Simulation summary

According to PBEsol, PbFCl-type lanthanum fluoride sulfide has a lowest optical phonon at the zone centre (negative if imaginary) of 90.06 cm⁻¹, a mean lattice thermal conductivity at 300 K of 4.800 W/(m K), a lattice thermal conductivity across the c axis at 300 K of 4.940 W/(m K), a lattice thermal conductivity along the c axis at 300 K of 4.520 W/(m K) and a mean lattice thermal conductivity at 300 K with a single isotope of each element of 4.805 W/(m K).
At the optB88-vdW level, LiF (lithium fluoride) shows a volume of 8 Å³/atom. Experimentally, it has a volume of 8.17 Å³/atom (diffraction).
According to PW91, Zr₂TaHfN₄ [P6̄m2] has a formation energy of -1.6 eV/atom.
At the PBE0 level, AlBPSb [P3m1] (uniaxial strain ε = +2.4% along [0001]) shows a calculated band gap of 1.8 eV.
According to PBE0@PBE, zinc-blende GaP [F-43m] (-2.25% biaxial strain in the (001) plane) has a calculated smallest direct gap of 3.634 eV. Measurements on unstrained GaP (F-43m) find a smallest direct gap of 2.78 eV (298 K, at zone centre).
According to PBE+D3(BJ), NaInO₂ (sodium indate) [R3̄m] (uniaxial strain ε = -0.75% along [0001]) has an electron effective mass of 0.28 m_e.
At the r2SCAN level, TaWGe [P3m1] shows a bulk modulus of 180 GPa.
According to PBEsol, Ta₃Ru₂Al [P4/mmm] has a lattice constant a of 2.969 Å, a lattice constant c of 10.88 Å, a density of 13.36 g/cm³ and a mean distance to the nearest neighbour of 2.734 Å.